r²SCAN run on CaMnF6 (space group R-3), Cu substituting for Ca, 1 in 4 (remark: doubtful) finished: calculated largest eigenvalue gap in the neighborhood of the Fermi level = 1.226 eV
r²SCAN run on ordered In0.5Ga0.5Sb (space group C222) finished: density of states N(E) averaged over approximately EF ± 0.4 eV = 0.371 states/eV per atom
LDA run on CaAg2Ga (space group R-3m), (11-20) surface, 11.3 Å film finished: electron work function = 3.8 eV
HSE06 run on Ni2PtRh2Co3 (space group Cm) finished: density of states N(E) averaged over approximately EF ± 0.4 eV = 0.405 states/eV per atom, DOS spin polarization near EF = -42.29 %, highest spin moment of any atom = 2.269 Bohr magnetons
r²SCAN run on Co5Al (space group P-62m), neutral Co vacancy (next to 2 Al and 10 Co), 36-atom cell finished: density of states N(E) averaged over approximately EF ± 0.4 eV = 0.818 states/eV per atom, DOS spin polarization near EF = -61.78 %, total spin magnetic moment of the cell = 47.92 Bohr magnetons, highest spin moment of any atom = 1.859 Bohr magnetons
HSE06 run on LiNbO3-type zinc metagermanate (space group R3c), selenium-for-zinc substitution (Se_Zn), 1 of 8 replaced finished: calculated largest eigenvalue gap in the neighborhood of the Fermi level = 1.936 eV, calculated energy of the lowest unoccupied state relative to the highest occupied state = 1.306 eV
EAM (force field) run on ordered Zr0.5Ti3.5AuAg (space group I4mm) (remark: doubtful: it relaxed to a cell whose proportions differ from the given one's by over 8%) finished: bulk modulus B = 105 GPa
rVV10 run on LaFAt2 (space group R3m), sheet, 1 layer finished: E_form = -2.4 eV/atom
PBEsol+D3(BJ) run on Ga2Al3P5 (space group C2), (100) surface, 17.3 Å film finished: E_vac − E_CBM = 4.4 eV
r²SCAN run on L11 CuPt (space group R-3m), gold-for-platinum substitution (Au_Pt), 1 of 16 replaced (remark: doubtful) finished: substitution energy E_sub = 0.5 eV
HSE06 run on InHgPSe (space group R3m), (11-20) surface plane, film thickness 6.3 Å finished: mean nearest-neighbor separation = 2.520 Å, film thickness (nucleus to nucleus) = 4.632 Å, min. internuclear distance = 2.450 Å
r²SCAN run on AgNiPtO4 (space group Imma), neutral Ni vacancy, 28-atom cell, from the pure elements (remark: doubtful) finished: energy of formation = 4.3 eV
PBEsol run on rock-salt NaCl (space group Fm-3m), (001) surface, 5.6 Å film finished: E_vac − E_CBM = 1.7 eV [measured: NaCl (rock salt, Fm-3m): electron affinity 0.5 eV (single crystal, from lowering of Na work function at Na colloids in NaCl, photoconductivity versus photoemission threshold)]
PBEsol run on Co4MnGe6 (space group I-42m) finished: density of states N(E) averaged over approximately EF ± 0.4 eV = 0.425 states/eV per atom, DOS spin polarization near EF = -17.46 %, VRH shear modulus G = 75.24 GPa, VRH-averaged elastic modulus E = 193.3 GPa, stiffness matrix element C11 = 266.2 GPa, stiffness matrix element C12 = 79.89 GPa
AM05 run on RuIrCu2Al8 (space group P422), Co substituting for Cu (next to 8 Al and 2 Ru), 1 in 8 finished: density of states N(E) averaged over approximately EF ± 0.4 eV = 0.445 states/eV per atom
r²SCAN run on ZnNi3La2Si4 (space group P-4m2), neutral silicon-site vacancy (V_Si) (site 3 of 3), 30 atoms/cell finished: average outward displacement of the defect's nearest neighbors = 0.179 Å, largest host-atom relaxation distance = 0.308 Å
r²SCAN run on KBaVF6 (space group P3m1), neutral F vacancy (site 2 of 2), 27-atom cell, from the pure elements finished: energy of formation = 5.5 eV
PET-OMat-S (machine-learned potential) run on AgRu2Y4 (space group R-3m) finished: stiffness matrix element C44 = 36.80 GPa, Poisson's ratio (Hill) = 0.352, polycrystalline P-wave velocity = 4.085 km s⁻¹, speed of sound (shear waves, polycrystal) = 1.952 km s⁻¹, elastic Debye temperature θD = 228.4 K
HSE06 run on ZnCN2 (zinc cyanamide) (space group I-42d) finished: calculated bandgap energy = 4.9 eV [measured: band gap 4.32 eV (indirect gap)]
PBEsol+D3(BJ) run on PbBrI (space group Pnma), (110) surface plane, film thickness 10.0 Å finished: E_vac − E_CBM = 3.2 eV
HSE06 run on WC-type ruthenium monoboride finished: density of states N(E) averaged over approximately EF ± 0.4 eV = 0.214 states/eV per atom
r²SCAN run on ordered RhPSe0.25S0.75 (space group R3) finished: harmonic mean of the directional hole effective masses = 0.435 m0, median photon energy of the optical transitions = 3.566 eV, ΔE_mix vs. P213 RhPSe and P213 RhPS = 10.98 meV/atom
r²SCAN run on V2Pd2C (space group R-3m), neutral B interstitial, 35-atom cell, from the pure elements finished: energy of formation = -0.3 eV
r2SCAN+SOC run on Ta4W5 (space group I4/mmm) finished: density of states N(E) averaged over approximately EF ± 0.4 eV = 0.672 states/eV per atom
r²SCAN run on MgLi2Si (space group F-43m), neutral lithium-site vacancy (V_Li) (next to 4 Li and 4 Mg), 64 atoms/cell finished: average outward displacement of the defect's nearest neighbors = -0.153 Å, largest host-atom relaxation distance = 0.318 Å
r²SCAN run on Sn2AuLi2 (space group Fddd), platinum-for-gold substitution (Pt_Au), 1 of 6 replaced finished: substitution energy E_sub = -0.5 eV
PBEsol run on Ge5Si2C9 (space group Pm), neutral carbon-site vacancy (V_C) (site 1 of 9), 32 atoms/cell finished: density of states N(E) averaged over approximately EF ± 0.4 eV = 0.170 states/eV per atom
HSE06 run on Ni4Co (space group I4/m), (110) surface plane, film thickness 7.8 Å (remark: doubtful: it includes the strain energy of another functional's geometry) finished: surface energy = 2.1 J m⁻²
HSE12s run on Ga2Zn2MgBa (space group P-3m1), (11-20) surface plane, film thickness 6.6 Å finished: electron work function = 3.4 eV
PBEsol run on PbLiCsSe2 (space group C2/m), (001) surface plane, film thickness 9.8 Å finished: ionization energy = 3.8 eV
vdW-DF3-opt1 run on CsNaZnS2, (001) film, about 8 Å thick (on the ordered crystal's own axes) finished: ionization energy = 4.5 eV
SOGGA run on Au3Ni3Te8 (space group R-3m), indium-for-gold substitution (In_Au) (6-fold site), 1 of 6 replaced finished: density of states N(E) averaged over approximately EF ± 0.4 eV = 0.590 states/eV per atom